formula; space group; case; functional; remark; result; lab value
Ba24HgHf5O36; P-1; (2-10) surface; r²SCAN; -; ionization potential (IP) 3.46 eV; -
tetragonal HfSbTi(001) surface; I4/mmm; -; r²SCAN; -; E_surf 1.44 J/m2; -
monoclinic Ba₁₀Cu₂Nb₁₅O₅₀Rb₃; P2/m; -; r²SCAN; -; atomic volume 15.0 Å³ per atom; -
hexagonal Nb₃O₆Sc; P6₃22; -; r²SCAN; no self-trapped carrier was found; EST (electron) 0.00 eV; -
α-C₃Mg₂; -; -; r2SCAN+rVV10; -; heat of formation 0.06 eV/atom; formation enthalpy 79.5 kJ/mol (298 K)
hexagonal CaTe; P6₃/mmc; -; HSE; -; theoretical lowest direct bandgap 3.19 eV; -
orthorhombic Br₄Ge₂Se₄Si(011) surface; P222₁; -; r2SCAN+rVV10; -; E_surf 0.11 J/m2; -
Al2TiO5; Pbam; -; r²SCAN; -; theoretical lowest direct bandgap 1.65 eV; -
ScGa2As2Te2; P-3m1; -; r2SCAN+rVV10; -; "mass per unit volume 5.11 g/cm³; signed distance to the hull of all other phases (positive above) 213 meV per atom; cohesive energy Ec 3.62 eV/atom; DOS at the Fermi level 0.26 per eV per atom"; -
hexagonal Ga₂Li₃N₃; P6₃mc; -; a calculation of effective masses (r2SCAN on HSE06's structure, without spin-orbit coupling); -; "effective electron mass mn* in the direction of lowest mass 0.22 m_e; electron effective mass in the heaviest direction 0.34 m_e; electron density-of-states effective mass 0.25 m_e; vertical energy gap from the conduction band edge to the next band up 0.62 eV; minimum energy separation to the next conduction band for states near the CBM 0.43 eV; absolute CBM offset between spin channels 0.00 eV"; -
cubic Ga₃₁HfSb₃₂; P4̄3m; -; r2SCAN+rVV10; -; "mass per unit volume 5.64 g/cm³; signed distance to the hull of all other phases (positive above) 41 meV per atom; cohesive energy Ec 3.15 eV/atom"; -
tetragonal BiMgRh₂; P4/nmm; -; GGA-PBEsol; -; heat of formation -0.10 eV/atom; -
rhombohedral CTeY₂; R3̄m; -; HSE; -; theoretical band gap 0.00 eV; -
cubic Ca₂O₇Ru₂(311) surface; Fd3̄m; -; r2SCAN+rVV10; may be polar; E_surf 1.70 J/m2; -
La4CuGaP2F2; P63/mmc; -; r²SCAN; -; bulk elastic modulus 77 GPa; -
tetragonal Al₃Fe₂; I4/mmm; nonmagnetic calculation; r²SCAN; -; "mass per unit volume 5.29 g/cm³; cohesive energy Ec 4.20 eV/atom; DOS at the Fermi level 0.69 per eV per atom"; -
CdS₄Sc₂ thiospinel; -; -; r²SCAN; -; net magnetization 0.00 μB/atom; -
orthorhombic CsS₃V; Immm; -; r2SCAN+rVV10; -; net magnetization 0.00 μB/atom; -
CuAl3O6; C2; -; r2SCAN+U, Reuss's bound at 300 K; -; r2SCAN+U Reuss bulk modulus BR at 300 K 230.9 GPa; -
YAgTe2; P-3m1; -; r2SCAN+rVV10; -; theoretical band gap 1.73 eV; -
monoclinic Au₄CuIn₂₀LiNaRh₅; Cm; -; r²SCAN; -; atomic volume 21.4 Å³ per atom; -
orthorhombic Ge₂Os; Cmce; -; HSE; -; theoretical band gap 0.00 eV; -
trigonal Cu₃LiPt₅(21̄1̄3) surface; P3̄1m; -; r²SCAN; -; E_surf 1.74 J/m2; -
tetragonal AcAs₂Ni₂; I4/mmm; -; r²SCAN; -; net magnetization 0.00 μB/atom; -
hexagonal ordered W₀.₅Mo₀.₅Se₂; P6̄m2; -; r2SCAN+rVV10; -; theoretical band gap 1.02 eV; W0.5Mo0.5Se2 (monolayer, P63/mmc): optical gap 1.65 eV (monolayer, 12 K, photoluminescence)
trigonal O₂₄Si₅V₁₄; P3̄m1; -; r²SCAN; -; "mass per unit volume 4.77 g/cm³; cohesive energy Ec 6.16 eV/atom"; -
orthorhombic Al₉Mn₃Zr₂; Cmcm; -; r²SCAN; -; bulk elastic modulus 105 GPa; -
Ru3Si4; I4122; -; r²SCAN; -; theoretical band gap 0.00 eV; -
orthorhombic LuNi; Pnma; -; r²SCAN; -; atomic volume 18.5 Å³ per atom; -
tetragonal As₂Mg₄O; I4/mmm; -; HSE06 with spin-orbit coupling; -; "HSE06+SOC band gap 1.82 eV; HSE06 spin splitting at the valence band maximum 0.000 meV; HSE06 linear spin-splitting constant α_VBM 0.00 eV Å; HSE06 Rashba fraction of the VBM spin texture 0.00 %; CB-edge spin splitting Δc from HSE06 0.000 meV; linear-in-k spin-splitting parameter of the conduction band edge from HSE06 0.00 eV Å"; -
monoclinic Cu₂O₁₁Pa₄; C2/c; -; r²SCAN; -; "mass per unit volume 7.52 g/cm³; signed distance to the hull of all other phases (positive above) 67 meV per atom; cohesive energy Ec 6.99 eV/atom"; -
monoclinic Nb₆NiO₂₄Sc₅; P2/c; -; r²SCAN; -; atomic volume 11.5 Å³ per atom; -